DFT results

Within DFT-HSE06, a Sb dopant on a S site (SbS) in ScInS2 (P63/mmc, no. 194) (1 in 16) (remark: doubtful: the cells may differ in a second way, such as a distortion that only some of them made, so their differences needn't come from the stated change) is found to have a computed widest gap near the Fermi level of 0.646 eV and a computed gap between filled and empty levels of 0.000 eV.
A Te dopant on a S site (TeS) (next to 1 S) in BaPd2S4 (P21/m, no. 11) (1 in 32) was studied in DFT-HSE06, where its computed widest gap near the Fermi level equals 1.744 eV and its computed gap between filled and empty levels equals 1.744 eV.
In the lab, undoped Ru2Ge3 (high-temperature, P-4c2) shows a band gap of 0.34 eV (thermal gap). Within SCAN, a Tc dopant on a Ru site (TcRu) (site 1 of 3) in tetragonal Ru2Ge3 (1 in 16) is found to have a computed widest gap near the Fermi level of 0.387 eV and a computed gap between filled and empty levels of 0.000 eV.
As measured, In0.75Ga0.25P (P63mc) has a band gap of 1.6 eV (nanostructure, 10 K, photoluminescence assigned to band-to-band emission). Within DFT-HSE06, a neutral P vacancy defect (VP) (site 3 of 8) in ordered In0.75Ga0.25P (R3m, no. 160) (48-atom cell) is found to have a computed widest gap near the Fermi level of 0.688 eV, a computed gap between filled and empty levels of 0.000 eV and a largest spin moment on one atom of 0.091 μB.
In experiments on InCrO3 (Pnma), the ordered moment is 2.5 μB (for Cr, 1.5 K, neutron powder diffraction). Within DFT-HSE06, InCrO3 (R-3, no. 148) is found to have a computed widest gap near the Fermi level of 3.502 eV, a computed gap between filled and empty levels of 3.502 eV and a largest spin moment on one atom of 2.886 μB.
When MgSiN2 (Pna21) is measured, the band gap is 5.6 eV (X-ray emission and absorption). β-NaFeO2-type magnesium silicon nitride was studied in DD-PBE0, where its computed widest gap near the Fermi level equals 6.257 eV and its computed gap between filled and empty levels equals 6.257 eV.
Within DFT-HSE06, a Sb dopant on an As site (SbAs) (site 1 of 2) in ordered Ga0.5Al0.5P0.25As0.75 (Pmm2, no. 25) (1 in 12) is found to have a computed widest gap near the Fermi level of 1.785 eV and a computed gap between filled and empty levels of 1.785 eV.
orthorhombic perovskite potassium niobate was studied in HSEsol+SOC, where its computed widest gap near the Fermi level equals 3.372 eV and its computed gap between filled and empty levels equals 3.372 eV.
Within DFT-HSE06, a neutral native Cd interstitial (Cd_i) in ordered Cd0.125Hg0.125Zn0.75Te (Cm, no. 8) (32-atom cell) is found to have a computed widest gap near the Fermi level of 1.107 eV and a computed gap between filled and empty levels of 1.107 eV.
A freestanding sheet of ScSb3Se4Te2 was studied in DFT-HSE06, where its computed widest gap near the Fermi level equals 1.327 eV and its computed gap between filled and empty levels equals 1.327 eV.
Within PBEsol0, a neutral H vacancy defect (VH) in monoclinic sodium hydroxide (24-atom cell) (remark: doubtful) is found to have a computed widest gap near the Fermi level of 3.589 eV.
Within DFT-HSE06, Ga substituting for Zn (site 2 of 2) in MnZn3Te4 (P-42m) (1 in 12) is found to have a computed widest gap near the Fermi level of 1.223 eV and a computed gap between filled and empty levels of 0.000 eV.